Simulation summary

ZrNb2Mn (space group P4/mmm)
functional: r2SCAN meta-GGA
ΔHf: 0.12 eV per atom

Pd2AlGa (space group P4/mmm), 1 + 1 superlattice
functional: DFT (PBEsol)
electronic DOS in a window of about ±0.4 eV centered on the Fermi energy: 0.361 states/eV per atom
Hill shear modulus: 39.35 GPa
VRH Young's modulus: 109.3 GPa
Poisson's ratio νH in the Hill approximation: 0.389
longitudinal wave velocity of the polycrystalline aggregate: 4.890 km/s
transverse elastic wave velocity in the polycrystal: 2.085 km/s

LiAuP2 (space group Cc)
functional: DFT (PBEsol)
ΔHf: -0.37 eV per atom

Sr2Y2CuAgSeSTe4 (space group Amm2), 1 + 1 superlattice
functional: HSE06 hybrid DFT
calculated band gap Eg: 1.54 eV

Cu2AlGaO4 (space group P2/c), 2 + 2 superlattice
functional: SevenNet-l3i5 (machine-learned potential)
volume: 10.8 A^3/atom

zinc-blende ZnSe (space group F-43m)
functional: r2SCAN meta-GGA
volume: 22.7 A^3/atom
observed: volume = 22.55 Å³/atom (diffraction)

ZrGe2 (space group Cmcm)
functional: r2SCAN meta-GGA
density: 7.177 g cm⁻³
average nearest-neighbor distance: 2.678 angstrom
unit cell dimension a: 3.810 angstrom
unit-cell edge length b: 15.24 angstrom
cell length c: 3.770 angstrom
average distance between Zr and its 10 nearest neighbours: 2.899 angstrom
observed: a = 3.789, b = 14.975, c = 3.761 Å (cell quoted from the structure determination in Acta Cryst. 10, on the paper's own axes)

LiLuPdGe (space group F-43m)
functional: HSE06 hybrid DFT
calculated band gap Eg: 0.56 eV

WSTe, 2D sheet, two layers, turned 180°, S over W
functional: DFT-LDA
remark: doubtful
E_vac − EF: 3.13 eV

TaAs (space group I41md)
functional: r2SCAN meta-GGA
volume: 17.4 A^3/atom

PbS2 (space group Pnnm)
functional: HLE16
median energy of optical transitions: 4.796 eV

WPd2Au (space group R-3m)
functional: PBEsol+DMFT
long-time d-shell moment in the paramagnet (maximum over sites): 0.040 μB
largest instantaneous d-shell moment m_inst: 0.744 μB
mass enhancement m*/m: 1.035

LiScS2 (space group P3m1)
functional: DFT (PBEsol)
orientationally averaged effective hole mass (harmonic average): 0.476 m0
median energy of optical transitions: 4.865 eV

FeCo4 (space group I4/m)
functional: DFT (PBEsol)
density: 9.179 g cm⁻³
average nearest-neighbor distance: 2.434 angstrom
unit cell dimension a: 5.507 angstrom
cell length c: 3.479 angstrom
average distance between Co and its 12 nearest neighbours: 2.460 angstrom

Hg2ZnCdS4 (space group Pm), 2 + 2 superlattice
functional: HSE06 hybrid DFT
density: 6.046 g cm⁻³
average nearest-neighbor distance: 2.466 angstrom
unit cell dimension a: 7.100 angstrom
unit-cell edge length b: 4.081 angstrom
cell length c: 13.60 angstrom
cell angle beta (conventional cell): 99.64 °

Hf2Ti2In2AlGa (space group Pmm2), 1 + 1 superlattice
functional: DFT (PBEsol)
electronic DOS in a window of about ±0.4 eV centered on the Fermi energy: 0.730 states/eV per atom

Pd2Al (space group I4/mcm)
functional: DFT-LDA
electronic DOS in a window of about ±0.4 eV centered on the Fermi energy: 0.373 states/eV per atom

Po2Bi2S, sheet, two layers, parallel, Po over Po
functional: HSE12
calculated band gap Eg: 0.98 eV

NbMoSe4 (space group R3m), 1 + 1 superlattice
functional: GFN1-xTB (tight binding)
electronic DOS in a window of about ±0.4 eV centered on the Fermi energy: 0.531 states/eV per atom

Ba4Pt2AuZn (space group P-6m2)
functional: BLYP
remark: doubtful: it includes the strain energy of another functional's geometry
ΔHf: -0.73 eV per atom

Ti4Mn3Rh (space group P4/mmm)
functional: OFR2
ΔHf: -0.45 eV per atom

Ca2ZrSiO6 (space group P4/mmm), 1 + 1 superlattice
functional: HSE06 hybrid DFT
ΔHf: -3.00 eV per atom

Cr2Ru3Rh3Zn4 (space group Pmmm), 1 + 1 superlattice
functional: DFT (PBEsol)
ΔHf: -0.09 eV per atom

MgO
functional: PBEsol+D3(BJ)
Hill shear modulus: 136.3 GPa
VRH Young's modulus: 322.1 GPa
elastic modulus C11: 329.0 GPa
elastic modulus C12: 88.27 GPa
elastic modulus C44: 148.1 GPa
Poisson's ratio νH in the Hill approximation: 0.181
observed: shear modulus = 130.8 GPa (periclase, single crystal, 298 K, Hill average from single-crystal moduli), Young's modulus = 320 GPa (cubic), C11 = 297.08 GPa (single crystal, 298 K), C12 = 95 GPa (periclase, single crystal), C44 = 156.13 GPa (single crystal, 298 K), Poisson's ratio = 0.18 (298 K)

LaCeCu2Si2 (space group P-3m1), 1 + 1 superlattice
functional: DFT (PBEsol)
ΔHf: -0.58 eV per atom

YScC3N6 (space group P21/m), 2 + 2 superlattice
functional: HSE06 hybrid DFT
R(589 nm): 14.45 %
refractive index n (λ = 589 nm): 2.227
extinction coefficient k at 589 nm: 0.000
refractive index n (λ = 193 nm): 2.308
extinction coefficient k at 193 nm: 1.526

BaSrNi2S6 (space group P-6m2), 1 + 1 superlattice
functional: MN12-SX
remark: doubtful
calculated band gap Eg: 0.69 eV

MgAl2Se4 (space group I-4)
functional: PET-OMAD-S (machine-learned potential)
volume: 24.9 A^3/atom

SiGeS4 (space group Pc), 2 + 2 superlattice
functional: DFT (PBEsol)
bulk modulus K: 24 GPa

Co2PtNi3 (space group Amm2)
functional: SevenNet-0 (machine-learned potential)
ΔHf: 0.00 eV per atom

FrZnAs (space group P-6m2)
functional: HSE12s
Hill shear modulus: 20.52 GPa
VRH Young's modulus: 50.49 GPa
elastic modulus C11: 81.62 GPa
elastic modulus C12: 24.08 GPa
elastic modulus C13: 7.29 GPa
elastic modulus C33: 52.05 GPa

Cr3Fe3N2 (space group P321), 1 + 1 superlattice
functional: PBEsol+DMFT
long-time d-shell moment in the paramagnet (maximum over sites): 1.086 μB
largest instantaneous d-shell moment m_inst: 2.126 μB
mass enhancement m*/m: 2.171